DFT results

1. Ge4 Ni4 Pd3 Si1 (I4mm): PET-OMat-S (machine-learned potential) elastic stiffness coefficient c44 2.40 GPa, Poisson's ratio (Voigt–Reuss–Hill average) 0.449
2. Mg3SeTe2 (P3m1): PET-OMAD-S (machine-learned potential) elastic stiffness coefficient c44 9.75 GPa
3. Ga2 P1 Sb1 (P-4m2), cell parameters taken from In2PSb: DFT-PBE (remark: doubtful) elastic stiffness coefficient c44 25.10 GPa, Poisson's ratio (Voigt–Reuss–Hill average) 0.008, polycrystalline longitudinal sound velocity 3.514 km s⁻¹, transverse wave speed cT in a polycrystalline solid 2.476 km s⁻¹, Debye temperature from elastic constants 253.9 K
4. Hf (Fm-3m): rev-vdW-DF2 elastic stiffness coefficient c44 68.87 GPa, Poisson's ratio (Voigt–Reuss–Hill average) 0.299, polycrystalline longitudinal sound velocity 3.555 km s⁻¹, transverse wave speed cT in a polycrystalline solid 1.903 km s⁻¹, Debye temperature from elastic constants 225.2 K [experiment: Hf (P63/mmc): longitudinal speed of sound = 3671 m/s, or 3.671 km/s, Debye temperature = 252 K (compiled low-temperature limit); Hf (hcp, P63/mmc): Poisson's ratio = 0.289, transverse speed of sound = 2000 m/s]
5. Ag6 Al3 Au5 (P3m1): SevenNet-0 (machine-learned potential) elastic stiffness coefficient c44 14.43 GPa
6. Mo1 Ru3 Ti2 (P4/mmm): PET-OMAD-S (machine-learned potential) elastic stiffness coefficient c44 107.2 GPa, Poisson's ratio (Voigt–Reuss–Hill average) 0.312, polycrystalline longitudinal sound velocity 6.194 km s⁻¹, transverse wave speed cT in a polycrystalline solid 3.235 km s⁻¹, Debye temperature from elastic constants 445.3 K
7. Ta3Al2C3Si2 (R3m): PET-OMAD-S (machine-learned potential) elastic stiffness coefficient c44 85.98 GPa, Poisson's ratio (Voigt–Reuss–Hill average) 0.271, polycrystalline longitudinal sound velocity 5.830 km s⁻¹, transverse wave speed cT in a polycrystalline solid 3.269 km s⁻¹, Debye temperature from elastic constants 464.2 K
8. Cs2 I3 Rb1 (I4/mmm): SevenNet-l3i5 (machine-learned potential) elastic stiffness coefficient c44 0.82 GPa
9. Ga4 N1 P1 Sb2 (R3m): PET-OMat-S (machine-learned potential) elastic stiffness coefficient c44 25.79 GPa, Poisson's ratio (Voigt–Reuss–Hill average) 0.405
10. Al2 Hg3 S6 (R3): SevenNet-l3i5 (machine-learned potential) elastic stiffness coefficient c44 13.36 GPa, Poisson's ratio (Voigt–Reuss–Hill average) 0.319, polycrystalline longitudinal sound velocity 3.314 km s⁻¹, transverse wave speed cT in a polycrystalline solid 1.708 km s⁻¹, Debye temperature from elastic constants 193.4 K
11. Cu1 O3 Ta1 (R-3c): MACE-MPA-0 (machine-learned potential) elastic stiffness coefficient c44 81.03 GPa, maximum phonon frequency at Γ (simulation cell) 809.2 cm⁻¹, Poisson's ratio (Voigt–Reuss–Hill average) 0.343, polycrystalline longitudinal sound velocity 5.942 km s⁻¹, transverse wave speed cT in a polycrystalline solid 2.902 km s⁻¹, Debye temperature from elastic constants 431.5 K
12. As2 S1 Te2 (R3m): PET-OMAD-S+D3(BJ) (machine-learned potential) elastic stiffness coefficient c44 44.64 GPa, Poisson's ratio (Voigt–Reuss–Hill average) 0.336